Simulation summary

crystal	symmetry	system	functional	remark	result	measured
monoclinic Na2CN2	C2/m, monoclinic	(100)-oriented surface, 9.5 Å film	DFT-HSE06	-	calculated minimum direct energy gap 3.622 eV	-
Mg2Zn3SSe4	R3m	-	DFT-PBEsol	-	calculated minimum direct energy gap 1.531 eV	-
Hf2ZrS3Se3	P31m	sheet, 1 layer	HSE06+D3	-	calculated minimum direct energy gap 2.307 eV; hole conductivity effective mass (directional harmonic mean) 0.219 m_0	-
monoclinic CsBeCl3	C2/m, monoclinic	-	DFT-HSE06	-	calculated minimum direct energy gap 7.180 eV	-
orthorhombic Bi2S2Se	Immm, orthorhombic	-	DFT-PBEsol	-	calculated minimum direct energy gap 0.819 eV	-
RbBS2	-	(11-20) film, about 8 Å thick	DFT-HSE06	-	calculated minimum direct energy gap 3.775 eV	-
monoclinic ordered Cd0.25Zn0.75S0.75Te0.25	Cm, monoclinic	(010)-oriented surface, 4.0 Å film	DFT-HSE06	-	calculated minimum direct energy gap 3.745 eV	-
CDW phase of 1T-TiSe2	-	ultrathin sheet, 2 layers	HSE06+D3(BJ)	doubtful	calculated minimum direct energy gap 0.289 eV	TiSe2 (P-3c1): band gap = 0.15 eV (film, 1 layer, 10 K, ARPES)
rhombohedral LiSbF6	R-3, rhombohedral	(10-10)-oriented surface, 4.5 Å film	HISS+SOC	-	calculated minimum direct energy gap 2.736 eV	-
tetragonal CdSiSb2	I-42d, tetragonal	(110)-oriented surface, 4.5 Å film	DFT-HSE06	-	calculated minimum direct energy gap 1.062 eV	-
orthorhombic LaTaN2O	Pbcm, orthorhombic	(010)-oriented surface, 11.2 Å film	DFT-HSE06	-	calculated minimum direct energy gap 2.720 eV	bulk LaTaN2O (alloy, Imma): band gap = 2.0 eV (optical measurement)
CsSnF2Br	Cm	(010) surface, 10.7 Å film	DFT-r2SCAN	-	calculated minimum direct energy gap 3.576 eV	-